the Tb-Cu-Ga compound Tb3CuGa3 (space group C2/m, monoclinic) was studied in r2SCAN meta-GGA, where its average volume per atom equals 21.8 A^3/atom.
Within r2SCAN meta-GGA, MoFe2 Laves phase (space group P63/mmc) is found to have an average volume per atom of 13.0 A^3/atom.
MgTe (space group F-43m) was studied in r2SCAN+rVV10, where its average volume per atom equals 33.4 A^3/atom. As measured, MgTe (P63mc) has a volume of 33.00 Å³/atom (diffraction).
ZnTa2O6 (space group P42/mnm) was studied in r2SCAN meta-GGA, where its average volume per atom equals 11.5 A^3/atom. In experiments on ZnTa2O6 (Pbcn), the volume is 11.32 Å³/atom (diffraction).
Hf$_{4}$C$_{3}$O (space group Cmmm) was studied in r2SCAN meta-GGA, where its average volume per atom equals 12.3 A^3/atom.
Within r2SCAN meta-GGA, karrooite (Ti$_{2}$MgO$_{5}$) is found to have an average volume per atom of 11.3 A^3/atom. In experiments on it, the volume is 11.37 Å³/atom (diffraction).
Within r2SCAN meta-GGA, Ag2BeSnTe4 (space group I-42m) is found to have an average volume per atom of 30.4 A^3/atom.
Within r2SCAN meta-GGA, TiSc$_{2}$N$_{3}$ (space group Immm) is found to have an average volume per atom of 10.6 A^3/atom.
Al$_{5}$CdBa$_{5}$ (space group P-6m2) was studied in r2SCAN meta-GGA, where its average volume per atom equals 33.2 A^3/atom.
Within r2SCAN meta-GGA, InNi$_{3}$N (space group Pm-3m) is found to have an average volume per atom of 11.3 A^3/atom.
VYO$_{4}$ (space group I4$_{1}$/amd) was studied in r2SCANh, where its average volume per atom equals 13.2 A^3/atom. Experiment gives it a volume of 13.28 Å³/atom (diffraction).
Within r2SCAN meta-GGA, CsCl-type CdY is found to have an average volume per atom of 26.1 A^3/atom. In experiments on it, the volume is 25.72 Å³/atom (diffraction).
Within r2SCAN meta-GGA, AlSrLi$_{4}$ (space group Cmcm) is found to have an average volume per atom of 25.1 A^3/atom.
Ir$_{2}$Nb (space group I4$_{1}$/amd) was studied in r2SCAN meta-GGA, where its average volume per atom equals 15.2 A^3/atom.
Within r2SCAN meta-GGA, AuLa$_{3}$O (space group Pnma) is found to have an average volume per atom of 25.5 A^3/atom.
TaNaSiO$_{5}$ (space group C2/c) was studied in r2SCAN+rVV10, where its average volume per atom equals 12.0 A^3/atom.
Rb4SnS4 (space group P-43n) was studied in HSE06 hybrid DFT, where its average volume per atom equals 34.8 A^3/atom. As measured, Rb4SnS4 (P-43n) has a volume of 33.81 Å³/atom (294 K, diffraction).
Within r2SCAN meta-GGA, Al$_{2}$Zn$_{3}$Ag$_{4}$ (space group P-1) is found to have an average volume per atom of 15.7 A^3/atom.
Mn$_{2}$Rb$_{3}$Br$_{7}$ (space group I4/mmm) was studied in r2SCAN meta-GGA, where its average volume per atom equals 32.9 A^3/atom.
Within r2SCAN meta-GGA, BeZr$_{3}$O (space group Cmcm) is found to have an average volume per atom of 15.9 A^3/atom.
Within r2SCAN meta-GGA, Cr$_{2}$Ta$_{2}$C$_{3}$ (space group R-3m) (without spin polarization) is found to have an average volume per atom of 10.7 A^3/atom.
ReTiSi (space group P-62m) was studied in r2SCAN meta-GGA, where its average volume per atom equals 14.3 A^3/atom.
Within r2SCAN meta-GGA, AlCu$_{2}$Y (space group Fm-3m) is found to have an average volume per atom of 16.6 A^3/atom.
Within r2SCAN meta-GGA, Ta$_{4}$ScC$_{5}$ (space group I4/m) is found to have an average volume per atom of 11.2 A^3/atom.
Within r2SCAN meta-GGA, CaP$_{2}$ (space group I4$_{1}$22) is found to have an average volume per atom of 28.4 A^3/atom.
YZn5 (space group P6/mmm) was studied in r2SCAN meta-GGA, where its average volume per atom equals 16.5 A^3/atom. In the lab, it shows a volume of 17.00 Å³/atom (diffraction).
Zn$_{4}$SeS$_{3}$ (space group Pmm2) was studied in r2SCAN+rVV10, where its average volume per atom equals 20.1 A^3/atom.
Within r2SCAN+rVV10, Hg$_{4}$SeS$_{3}$ (space group Pmn2$_{1}$) is found to have an average volume per atom of 26.4 A^3/atom.
SnLa$_{2}$Te (space group C2/c) was studied in HSE06 hybrid DFT, where its average volume per atom equals 35.0 A^3/atom.
Within r2SCAN meta-GGA, Bi$_{3}$Gd$_{2}$Ca$_{3}$ (space group P6$_{3}$/mcm) is found to have an average volume per atom of 31.7 A^3/atom.
Sn$_{2}$Te (space group Cmcm) was studied in optB86b-vdW, where its average volume per atom equals 36.3 A^3/atom.
BaCaTi2O6 (space group Pmm2) was studied in r2SCAN meta-GGA, where its average volume per atom equals 12.4 A^3/atom.